Calculated properties

At the r²SCAN level, Mg32CrPt16Sn15 [#42] shows a net spin moment of 0.07 μB per atom.

According to r²SCAN, the (110) facet of chalcopyrite copper aluminium diselenide has a surface formation energy of 0.47 J/m^2.

At the r2SCAN+rVV10 level, Mg7TeBr12 [#148] shows a shear modulus of 17 GPa and a modulus of elasticity of 42 GPa.

At the the study of doping limits (r2SCAN, against HSE06's band edges) level, Ag2BeSiSe4 [#82] shows an n-type doping limit below the conduction band minimum of 1.152 eV and an E_pin(p-type) − E_VBM of 0.04 eV.

At the r2SCAN+rVV10 level, Ga2GeS [I-42d] shows a calculated Eg^dir of 1.26 eV.

At the r²SCAN level, ScRh7 [#225] shows an electrical resistivity at 300 K of 9.0 μΩ cm.

According to r2SCAN+rVV10, CdGaSbSe [#160] has a shear modulus of 24 GPa and a modulus of elasticity of 64 GPa.

According to r2SCAN+rVV10, chalcopyrite LiGaTe2 [I-42d] has a volume of 29.5 A^3/atom.

At the HSE06 with spin-orbit coupling where it matters, averaged at 300 K, over all directions level, Cu2InBSe4 [#82] shows an average effective mass of holes with the HSE06 hybrid functional of 0.85 m₀.

According to HSE06, α-SrSiO3 [C2/c] has a calculated electronic band gap of 6.40 eV.

According to r²SCAN, ilmenite CdTiO3 [R-3] has a shear modulus of 57 GPa and a modulus of elasticity of 153 GPa. In experiments on CdTiO3 (perovskite, Pnma), the shear modulus is 98 GPa (isotropic aggregate value).

According to r2SCAN+rVV10, Tl16Hg7MoTe16 [#8] has an E_form of -0.19 eV atom⁻¹.

According to a Pourbaix diagram (r2SCAN, with tabulated energies of ions and oxides), rock-salt zirconium monocarbide [#225] (pH: 7) has an energy above the Pourbaix hull at pH = 7 and E = 0 V of 2.21 eV atom⁻¹, a dissolved plus gaseous atom fraction on an O- and H-free basis (pH = 7, E = 0 V) of 50 % and a volume ratio of oxygen-containing solid products to the parent phase at pH 7 and 0 V of 1.4.

According to r²SCAN, digallium tritelluride [#44] has a shear modulus of 17 GPa and a modulus of elasticity of 42 GPa.

According to r²SCAN, Cr4Re [#87] has a density of 10.17 g cm⁻³, an energy above the lowest-energy combination of other phases of 70 meV/atom, a cohesive energy of the solid of 4.18 eV atom⁻¹ and a total density of states (TDOS) at EF of 0.50 per eV per atom.

According to r²SCAN, ScSe2 [C2/m] has a density of 4.85 g cm⁻³, an energy above the lowest-energy combination of other phases of 97 meV/atom and a cohesive energy of the solid of 4.57 eV atom⁻¹.

At the r2SCAN+rVV10 level, the (02-21) facet of K2Si [#166] shows a workfunction of 1.89 eV.

At the r²SCAN level, Li3LaP2 [#164] (remark: no self-trapped carrier was found) shows a stabilisation energy of the self-trapped hole relative to the delocalised hole of 0.00 eV.

According to r²SCAN, CsAg3Se2 [#12] has a bulk modulus B of 32 GPa.

At the r²SCAN level, Hf2ZrGaN [#63] shows an E_form of -1.15 eV atom⁻¹.

According to r²SCAN, Th3CoCd3 [#227] has an E_form of -0.23 eV atom⁻¹.

According to r²SCAN, In2Cr3O8 [C2/m] has a density of 5.90 g cm⁻³, an energy above the lowest-energy combination of other phases of 21 meV/atom and a cohesive energy of the solid of 5.05 eV atom⁻¹.

According to r²SCAN, BaCaAg [#14] has an E_form of -0.18 eV atom⁻¹.

According to r2SCAN+rVV10, stannite Ag2CdGeSe4 has a volume of 26.0 A^3/atom.

According to r²SCAN, Ru16AlSi15 [#225] has a net spin moment of 0.00 μB per atom.

According to r2SCAN+rVV10, the (110) facet of RbYBr4 [#15] has an ionization potential (IP) of 6.67 eV.

At the HSE06 level, AgIn2AsTe2 [I-4m2] shows a calculated Eg^dir of 0.51 eV.

According to r²SCAN, the (105) facet of La3Cu2 [#139] has a surface formation energy of 0.83 J/m^2.

According to r2SCAN+rVV10, Zr8In [#139] has a Wulff shape elongation of 1.02, an ECS flatness of 1, a fractional area of the dominant set of symmetry-equivalent faces on the Wulff polyhedron of 36 %, an average surface energy γ_avg of the Wulff particle of 1.84 J/m^2, an E_f of a 5 nm nanoparticle of 0.228 eV atom⁻¹ and a particle sphericity from the Wulff construction of 0.96.

According to r²SCAN, Fe2GaSi [#123] has a volume of 10.9 A^3/atom.

According to r²SCAN, La2Y3Ru2 [#15] has a density of 6.39 g cm⁻³, an energy above the lowest-energy combination of other phases of -20 meV/atom, a cohesive energy of the solid of 5.02 eV atom⁻¹ and a total density of states (TDOS) at EF of 0.94 per eV per atom.

At the r2SCAN+rVV10 level, the (120) facet of mercury(I) azide [#14] shows a surface formation energy of 0.28 J/m^2.